Computed values

With r2SCAN, for the best-conducting or the mean polarisation, we obtain for BaCd₂Mg₄ (space group P4₂/mnm, tetragonal) an energy of the lowest-lying plasmon mode for the most conducting or the mean polarization of 8.81 eV.
With DD-r2SCANH with spin-orbit coupling, we obtain for IrAlSi (space group Aea2) a calculated energy gap of 0.96 eV.
Calculations on AlCr₂MnV (space group R3m, rhombohedral) with r²SCAN yield a largest atom-resolved magnetic moment of 2.76 μB and a magnetization of 0.00 T.
With perturbation theory (r2SCAN), we obtain for BiInNaSb₃ (space group Pnma, orthorhombic) (temperature: 600, bands: hse06, carriers: electrons, doping: 19) an electronic relative permittivity εel provided to AMSET of 14.0.
In the lab, Ga2S3 (Cc) shows a volume of 21.34 Å³/atom (294 K, diffraction). With r²SCAN, we obtain for Ga₂S₃ (space group Imm2, orthorhombic) a mean atomic volume of 22.0 Å3/atom.
With r²SCAN, we obtain for B₂LaRu₃ (space group P6/mmm, hexagonal) a shear modulus μ of 103 GPa and an elastic modulus of 267 GPa.
With r2SCAN+rVV10, we obtain for GeOsS (space group Pmn21) a volumetric mass density of 10.30 g/cm^3, a signed distance to the hull of all other phases (positive above) of 15 meV atom⁻¹ and a cohesive energy of 5.56 eV per atom.
Calculations on H₆Na₂Ta (space group P-62m, hexagonal) with r²SCAN yield a K0 of 52 GPa.
Calculations on MnNi2Al3 (space group Cmmm) with r2SCAN+DMFT at 600 K with a fixed double counting yield a sensitivity of the electrical resistivity to a factor-of-ten decrease in the assumed scattering rate of 67 %.
With HSE, we obtain for K2PdP2 (space group Cmcm) a calculated Eg^dir of 1.88 eV.
With r²SCAN, we obtain for AlGa₅Os₂ (space group Cmm2, orthorhombic) a volumetric mass density of 8.82 g/cm^3, a signed distance to the hull of all other phases (positive above) of 13 meV atom⁻¹ and a cohesive energy of 4.58 eV per atom.
With HSE06+D3, we obtain for As₂Hg (space group P-3m1, trigonal) a magnetic moment per atom of 0.00 μ_B/atom.
With a fit to the RPA's screening (on r2SCAN's bands), we obtain for CaCuLiS₄Si (space group I-4, tetragonal) a screening parameter of 1.27 Å⁻¹.
As measured, Bi2S3 (Pnma) has a formation enthalpy of -143.1 kJ/mol (bismuthinite). With r2SCAN+D4, we obtain for stibnite-type Bi₂S₃ a heat of formation of -0.45 eV per atom.
Calculations on F₃HMn₂ (space group P4/nmm, tetragonal) with r2SCAN+U yield a mean atomic volume of 10.9 Å3/atom.
With r²SCAN, we obtain for Cu₃Sb₄Tb₃ (space group I-43d, cubic) a K0 of 84 GPa.